{"compound": "monoclinic FeTh2Se5", "space_group": "C2/c", "method": "DFT (r2SCAN)", "magnetization M [μB per atom]": 0.0}
{"compound": "Cs3TaSe4", "space_group": "I-43m", "method": "HSEsol", "magnetization M [μB per atom]": 0.0}
{"compound": "tetragonal Mn2Fe2N", "space_group": "P4/mmm", "method": "DFT (r2SCAN)", "magnetization M [μB per atom]": 2.5}
{"compound": "orthorhombic SrCoNi4", "space_group": "Cmmm", "method": "DFT (r2SCAN)", "magnetization M [μB per atom]": 0.6}
{"compound": "rhombohedral cadmium zirconate", "space_group": "R3c", "method": "DFT (r2SCAN)", "magnetization M [μB per atom]": 0.0}
{"compound": "rhombohedral Cs2KPd3Tl4", "space_group": "R3m", "method": "DFT (r2SCAN)", "magnetization M [μB per atom]": 0.0}
{"compound": "tetragonal YZr2Si2", "space_group": "I4/mmm", "method": "DFT (r2SCAN)", "magnetization M [μB per atom]": 0.0}
{"compound": "LiNbO3-type nickel titanium trioxide", "method": "r²SCAN+U", "magnetization M [μB per atom]": 0.0, "measured": "NiTiO3 (R-3): saturation moment per atom 0.446 μB (in a saturating field, 1.5 K, pulsed-field magnetisation)"}
{"compound": "monoclinic manganese(II) chromate", "space_group": "P2/c", "method": "r²SCAN+U", "magnetization M [μB per atom]": 0.8, "measured": "Mn0.5Cr0.5O2 (alloy, orthorhombically distorted rutile, CaCl2 type, Pnnm): saturation moment per atom 0.107 μB"}
{"compound": "trigonal Pd3Sn7Sb2", "space_group": "P3m1", "method": "DFT (PBE)", "magnetization M [μB per atom]": 0.0}
{"compound": "triclinic Cs2FeSbSe4", "space_group": "P-1", "method": "r²SCAN+rVV10", "magnetization M [μB per atom]": 0.0}
{"compound": "monoclinic Li2AgLuCl6", "space_group": "C2", "method": "DFT (r2SCAN)", "magnetization M [μB per atom]": 0.0}